Simulation summary

ordered Mg₀.₄Zn₀.₆O in Imm2, no. 44 was studied in HSE03, where its theoretical minimum direct band gap equals 2.890 eV. In experiments on Mg0.4Zn0.6O (alloy, wurtzite, P63mc), the optical gap is 4.35 eV (film, 298 K, direct-gap plot, excitonic edge, barrier layer, optical transmittance). lanthanum niobate in P-4m2, no. 115 was studied in HSE06+D3(BJ), where its theoretical minimum direct band gap equals 3.463 eV. Experimentally, LaNbO4 (C2/c) has an optical gap of 4.35 eV (from a fit that allows for excitons, at an unstated temperature, by diffuse reflectance, on a powder).